Calculations on MnCdSiO5 in C2/c with PBE+U yield a lattice parameter a of 6.650 Å, a lattice parameter b of 8.579 Å, a lattice parameter c of 7.071 Å and a β (conventional cell) of 115.4 °.

Calculations on V2SeS in P-6m2 with DFT (PBEsol) yield a lattice parameter a of 3.194 Å, a lattice parameter c of 6.277 Å, a calculated density of 6.375 g/cc and an avg. NN distance rNN of 2.387 Å.

With DFT (PBE), we obtain for ordered Sn0.25Si0.25Ge0.5 in P3m1 (-1.5% axial strain in the [1-100] direction) a lattice parameter a of 4.136 Å, a lattice parameter c of 20.57 Å, a calculated density of 4.729 g/cc, an avg. NN distance rNN of 2.497 Å, a smallest first-neighbour distance of silicon of 2.420 Å and a longest Si bond length in the first coordination shell of 2.518 Å.

With DFT (PBE), we obtain for SnEuN2 in P3m1 (-0.8% (0001) biaxial strain) a lattice parameter a of 3.725 Å, a lattice parameter c of 6.078 Å, a calculated density of 6.790 g/cc, an avg. NN distance rNN of 2.167 Å, a smallest first-neighbour distance of nitrogen of 2.054 Å and a longest N bond length in the first coordination shell of 2.526 Å.

With r²SCAN+D3(BJ), we obtain for ordered InSe0.5S0.5 in P3m1 a lattice parameter a of 3.945 Å, a lattice parameter c of 33.28 Å, a calculated density of 5.044 g/cc and an avg. NN distance rNN of 2.583 Å.

With DFT (PBEsol), we obtain for C5Si7 in P3m1 (P = 4.5 GPa) (remark: doubtful: the k-mesh, or the interpolation on it, may be too coarse) a lattice parameter a of 3.085 Å, a lattice parameter c of 16.57 Å, a calculated density of 3.120 g/cc, an avg. NN distance rNN of 1.839 Å, a smallest first-neighbour distance of silicon of 1.872 Å and a longest Si bond length in the first coordination shell of 1.904 Å.

Calculations on Sc2CS in P3m1 (-0.75% (0001) biaxial strain) with DFT (PBE) yield a lattice parameter a of 3.774 Å, a lattice parameter c of 6.449 Å, a calculated density of 2.797 g/cc, an avg. NN distance rNN of 2.208 Å, a smallest first-neighbour distance of carbon of 2.051 Å and a longest C bond length in the first coordination shell of 2.253 Å.

With PBE+D3(BJ), we obtain for 2H-SnS2 a lattice parameter a of 3.667 Å, a lattice parameter c of 5.797 Å, a calculated density of 4.497 g/cc and an avg. NN distance rNN of 2.582 Å. Experiment gives it a = 3.645 Å (CdI2 type (C6)) and a density of 4.49 g/cm³.

Calculations on Ru3NbTaTi in Amm2 (-1.2% (010) biaxial strain) with r2SCAN meta-GGA yield a lattice parameter a of 3.026 Å, a lattice parameter b of 4.475 Å, a lattice parameter c of 13.42 Å, a calculated density of 11.42 g/cc, an avg. NN distance rNN of 2.646 Å and a smallest first-neighbour distance of titanium of 2.587 Å.

With DFT (PBE), we obtain for Mo2C in Pbcn (+3% (001) biaxial strain) a lattice parameter a of 4.881 Å, a lattice parameter b of 6.243 Å, a lattice parameter c of 5.098 Å, a calculated density of 8.718 g/cc, an avg. NN distance rNN of 2.090 Å and a smallest first-neighbour distance of molybdenum of 2.090 Å. Experiment gives Mo2C (Pbcn) a = 4.731 Å (powder XRD, on the paper's own axes). Experiment gives unstrained Mo2C (β, orthorhombic, Pbcn) a density of 9.18 g/cm³.

With DFT (PBEsol), we obtain for Co2Ni2Al3 in R-3m (-1.2% biaxial strain in the (0001) plane) a lattice parameter a of 2.616 Å, a calculated density of 6.332 g/cc, an avg. NN distance rNN of 2.452 Å, a longest Co bond length in the first coordination shell of 2.616 Å and an out-of-plane strain normal to (0001) of 0.561 %.

Calculations on TiCoF6 in Fm-3m with DFT (PBEsol) (remark: not the ground state) yield a lattice parameter a of 7.713 Å, a calculated density of 3.196 g/cc and an avg. NN distance rNN of 1.887 Å.